{"formula": "Hf3Sn", "sg": "Cmcm, No. 63", "xc": "Meep, on r2SCAN", "wire-grid extinction ratio at 365 nm [dB]": 28.7, "wire-grid transmittance at 365 nm [%]": 65}
{"formula": "Hf5Sn3O", "sg": "P63/mcm, No. 193", "xc": "r²SCAN", "ratio of the second-greatest to the greatest of the three principal plasma energies": 0.60, "share of sunlight that a flat surface absorbs [%]": 49, "transmittance of daylight through a film 10 nm thick [%]": 23, "plasmonic quality −ε1/ε2 at 633 nm": 0.00, "reflectance at 633 nm [%]": 49, "contrast of the reflectance between polarisations at 633 nm [points]": 4}
{"formula": "CdGaON", "sg": "Pca21, No. 29", "xc": "G0W0 from r2SCAN, with spin-orbit coupling where it matters, at 300 K", "density-of-states mass of the holes by G0W0 [mₑ]": 1.89}
{"formula": "AgMg2AlTe4(110) slab", "sg": "I-42m, No. 121", "xc": "r²SCAN", "surface energy [J/m2]": 0.36}
{"formula": "Ba4PtO6", "sg": "R-3c, No. 167", "measured": "volume 17.26 Å³/atom (diffraction)", "xc": "r²SCAN", "volume [Å³/atom]": 17.5}
{"formula": "Hg2Ge2AsP3", "sg": "C2", "xc": "HSE06", "calculated band gap [eV]": 0.50}
{"formula": "Mn4Nb2O9", "sg": "P-3c1, No. 165", "xc": "r²SCAN", "formation energy [eV/atom]": -2.43}
{"formula": "Ca2In2SeS4", "sg": "P-3m1", "xc": "HSE06+D3", "formation energy [eV/atom]": -1.43}
{"formula": "alpha-gallium oxide hydroxide", "xc": "Boltzmann equation in r2SCAN", "share of the lattice thermal conductivity that is tunnelling between modes at 300 K by the Boltzmann equation in r2SCAN [%]": 3.00, "ratio of the best direction's lattice thermal conductivity to the worst's at 300 K by the Boltzmann equation in r2SCAN": 2.02, "lattice thermal conductivity in its worst direction at 300 K by the Boltzmann equation in r2SCAN [W/(m K)]": 8.69, "mean width of the phonons, as a share of their frequency, at 300 K by the Boltzmann equation in r2SCAN [%]": 1.80, "mean lattice thermal conductivity in r2SCAN at 300 K [W/(m K)]": 12.0}
{"formula": "Cu2ZnSiSeS3", "sg": "Cm, No. 8", "xc": "DD-r2SCANH with spin-orbit coupling", "calculated band gap [eV]": 2.43}
{"formula": "Y2Sc2Ga2O", "sg": "I4/mmm", "xc": "HSE06", "formation energy [eV/atom]": -1.41}
{"formula": "Al2MoO6", "sg": "P42/mnm, No. 136", "xc": "time-dependent r2SCAN", "main peak of electron energy loss by TDDFT [eV]": 26.4}